hexagonal lithium peroxide in P6₃/mmc, No. 194 by PET-OMat-S (machine-learned potential) -> Tr(κL)/3 at room temperature 5.258 W/m-K, κph(300 K) perpendicular to the c axis 5.434 W/m-K, phonon thermal conductivity along the c-axis at room temperature 4.908 W/m-K, orientation-averaged phonon thermal conductivity at room temperature for isotopically pure material 5.306 W/m-K
chalcopyrite silver gallium telluride by PET-OMAD-S (machine-learned potential) -> Tr(κL)/3 at room temperature 2.109 W/m-K, κph(300 K) perpendicular to the c axis 2.162 W/m-K, phonon thermal conductivity along the c-axis at room temperature 2.003 W/m-K, orientation-averaged phonon thermal conductivity at room temperature for isotopically pure material 2.121 W/m-K; vs observed: thermal conductivity 1 W/(m K) (chalcopyrite, 300 K), thermal conductivity 1.94 W/(m K) (polycrystal, 295 K, laser flash)
beta-germanium nitride in P6₃/m, No. 176 by r²SCAN (remark: doubtful: two programs disagree under PBEsol) -> Tr(κL)/3 at room temperature 58.75 W/m-K, κph(300 K) perpendicular to the c axis 37.70 W/m-K, phonon thermal conductivity along the c-axis at room temperature 100.9 W/m-K, orientation-averaged phonon thermal conductivity at room temperature for isotopically pure material 68.34 W/m-K
hexagonal ordered Si₀.₅Sn₀.₅ in P-6m2, No. 187, -2% biaxial strain parallel to (0001) by PET-OMAD-S (machine-learned potential) -> Tr(κL)/3 at room temperature 25.95 W/m-K, κph(300 K) perpendicular to the c axis 29.03 W/m-K, phonon thermal conductivity along the c-axis at room temperature 19.79 W/m-K, orientation-averaged phonon thermal conductivity at room temperature for isotopically pure material 28.80 W/m-K
trigonal Zn₃BeMg₂Te₆ in P3m1, No. 156 by r²SCAN (remark: doubtful) -> Tr(κL)/3 at room temperature 9.051 W/m-K, phonon thermal conductivity along the c-axis at room temperature 6.376 W/m-K, orientation-averaged phonon thermal conductivity at room temperature for isotopically pure material 9.390 W/m-K
orthorhombic Al₅InPAs₅ in Pmm2, No. 25, at 8 GPa by PET-OMAD-S (machine-learned potential) -> Tr(κL)/3 at room temperature 11.08 W/m-K, orientation-averaged phonon thermal conductivity at room temperature for isotopically pure material 11.08 W/m-K
orthorhombic TiGeO₄ in Pmn2₁, No. 31 by PET-OMat-S (machine-learned potential) -> Tr(κL)/3 at room temperature 6.437 W/m-K, orientation-averaged phonon thermal conductivity at room temperature for isotopically pure material 6.484 W/m-K
rutile SnO2 in P42/mnm, -4.5% uniaxial strain along [110] by PET-OMAD-S (machine-learned potential) -> Tr(κL)/3 at room temperature 27.98 W/m-K, κph(300 K) perpendicular to the c axis 24.66 W/m-K, phonon thermal conductivity along the c-axis at room temperature 34.61 W/m-K, orientation-averaged phonon thermal conductivity at room temperature for isotopically pure material 29.04 W/m-K; vs observed: unstrained SnO2 (P42/mnm): thermal conductivity 0.302 W/(cm K) (ceramic, 310.5 K, 98 wt% SnO2, bulk density 6.56 g/cm3); unstrained SnO2 (rutile, P42/mnm): thermal conductivity 55 W/(m K) (in the basal plane); unstrained SnO2 (tetragonal, P42/mnm): thermal conductivity 51.4 W/(m K) (single crystal, along c, 298 K, laser flash)